Calculated properties

Dy2SbSe [R-3m] was studied in r2SCAN+rVV10, where its bulk modulus K equals 77 GPa.
Within DD-r2SCANH, ErPaO4 [P4/mmm] (remark: 4f levels left out) is found to have a calculated band gap E_g of 4.7 eV.
AlZn2AgO4 [Pmn21, no. 31] was studied in r2SCAN+rVV10, where its magnetic moment per atom equals 0.0 Bohr magnetons per atom.
Within r2SCAN+rVV10, Cu5S4 [P-3m1, no. 164] is found to have a V/N of 16 Å³ per atom.
Ta4HfBa3O15 [P4/mbm, no. 127] was studied in HSE06, where its calculated minimum direct band gap equals 3.82 eV and its calculated energy gap including spin-orbit interaction equals 3.79 eV.
Within r2SCAN+rVV10, the (331) surface of Heusler FeRu2Si is found to have a workfunction of 4.6 eV.
Cd3MgS4 [P-43m, no. 215] was studied in HSE06, where its calculated band gap E_g equals 2.7 eV.
Within r2SCAN, the (411) surface of Cu8As [I4/mmm, no. 139] is found to have a surface energy of 1.3 J/m2.
Fe on Si's site in Cd2SnSiP4 [I-4] was studied in r2SCAN, against HSE06's band edges, where its donor ionization energy ΔE_D from the conduction band edge equals 1.61 eV, its acceptor level above the VBM equals 0.65 eV and its deepest defect transition level, from the nearer of the VBM and CBM equals 0.65 eV.
Within a hybrid's calculation of manganese's light (HSE06 ΔSCF on r2SCAN+U's structure, scaled to measurement), Ca2Al2O5 (dicalcium aluminate) [Ima2, no. 46] is found to have a luminescence energy of divalent manganese of 1.945 eV.
Within r2SCAN+rVV10, Bi7ZrSb24Se48 [Cm] is found to have a modulus of elasticity in shear of 11 GPa and a tensile modulus of 30 GPa.
Within r2SCAN, W5Nb3 [R-3m, no. 166] is found to have a D_calc of 15.05 g/cm³, an energy relative to competing phases of -2 meV atom⁻¹, an E_coh of 7.45 eV per atom and a Fermi-level density of states of 0.46 per eV per atom.
Cu2GaAlS4 [I-4] was studied in an optimally tuned hybrid (PBE-based), where its tuned fraction of short-range exact exchange equals 25.5 % and its WF spread Ω for the orbital used to tune the hybrid equals 3.47 Å².
Within r2SCAN+rVV10, As2TeSe6 [C2/m, no. 12] is found to have a magnetic moment per atom of 0.0 Bohr magnetons per atom.
NiRbAsO4 [R-3, no. 148] was studied in r2SCAN+U, where its calculated band gap E_g equals 3.7 eV.
Al4Ag4Sr3 [Immm, no. 71] was studied in r2SCAN, where its modulus of elasticity in shear equals 20 GPa and its tensile modulus equals 53 GPa.
K2PbCl4 [Pbam] was studied in r2SCAN, where its electronic contribution to the dielectric constant from r2SCAN equals 2.90.
BaO3 [Aea2, no. 41] was studied in HSE06, where its V/N equals 17 Å³ per atom.
Within r2SCAN, Si7C [P-43m] (remark: with most of the surface rearranged) is found to have an elongation of the equilibrium crystal shape of 1, a flatness of the Wulff polyhedron of 1, a proportion of the equilibrium particle surface occupied by the dominant facet type of 67 %, a mean surface energy of the equilibrium morphology of 1.244 J/m2, a ΔE_f (5 nm particle) of 0.352 eV per atom and a sphericity Ψ of the equilibrium particle shape of 0.97.
Within r2SCAN, Ni5Mn2Ge [Pbam, no. 55] is found to have a maximum local moment m_max of 3.63 μ_B, a volume magnetization μ_0M of 1.29 T, a magnitude of the spin polarisation P at the Fermi energy of 0.00 % and an energy gain of the FM state over the most stable alternative spin configuration of 40 meV per magnetic atom.
Within r2SCAN, Ni8Fe3 [C2/m, no. 12] is found to have a v_F (rms) of 4.09 10⁵ m/s, an intraband plasma frequency for a-axis polarisation of 5.86 eV, a plasma frequency along the b axis of 5.68 eV and a ħω_p,c of 5.73 eV.
Within PBEsol, the (20-23) surface of BeZrSi [P63/mmc, no. 194] is found to have a surface energy of 2.4 J/m2.
Ta2Te [P4/nmm, no. 129] was studied in HSE06, where its calculated band gap E_g equals 0.0 eV.
Within PBEsol, a N interstitial defect in PtS-type platinum(II) oxide is found to have a binding energy of a single interstitial N atom of -2.94 eV, a volume change on inserting one N atom of 12.6 Å3 and a change in the cell's net magnetic moment due to a single nitrogen interstitial of 0.00 μ_B.